BLYP gives a two-dimensional crystal of lead tin oxide (PbSnO2) (remark: doubtful) an ionization potential of 3.58 eV.

PBE0@PBE predicts that the (010) surface of LiInSe2 [Pna21] (4.3 Å film) has an ionization potential of 7.24 eV.

LDA predicts that a two-dimensional crystal of BiSbSTe2 [R3m] (layer count 1) (remark: doubtful) has an ionization potential of 5.16 eV.

PBE+rVV10L gives a two-dimensional crystal of β-gallium(II) sulfide (2 monolayers) an ionization potential of 6.00 eV. Measurements on GaS (P63/mmc) find an ionisation energy of 6.5 eV (ultraviolet photoemission in ultrahigh vacuum).

RPBE gives the (11-20) surface of In2PSb [R3m] (6.6 Å film) an ionization potential of 4.63 eV.

HSE06@PBE predicts that a two-dimensional crystal of alpha-germanium selenide (4 monolayers) has an ionization potential of 5.01 eV. When GeSe (orthorhombic (GeS-type, Pnma)) is measured, the ionisation energy is 5.47 eV (photoemission).

PBE predicts that the (010) surface of Sn2Ge3SeTe4 [Cm] (4.2 Å film) (remark: doubtful: the k-mesh, or the interpolation on it, may be too coarse) has an ionization potential of 4.44 eV.

PBE predicts that baddeleyite-type hafnia(0 1 0) (7.8 Å thin film) has an ionization potential of 3.68 eV.

PBEsol gives the (1 0 0) surface plane of lead(IV) sulfide (PbS2) [I4/mcm] (9.1 Å thin film) an ionization potential of 4.47 eV.

PBE gives rock-salt sodium chloride(1 1 0) [Fm-3m] (12.1 Å thin film) an ionization potential of 6.29 eV. In the lab, NaCl (Fm-3m) shows an ionisation energy of 8.54 eV (photoelectric threshold).

HSE06 gives a two-dimensional crystal of boron arsenide (BAs) [Fmm2] (4 monolayers) an ionization potential of 4.88 eV.

r²SCAN predicts that a slab cut parallel to the (110) plane of magnesium silicon nitride (MgSiN2) (approximately 10 Å thick, indexed in the ordered unit cell, with Hg on the outermost Mg sites) has an ionization potential of 5.79 eV.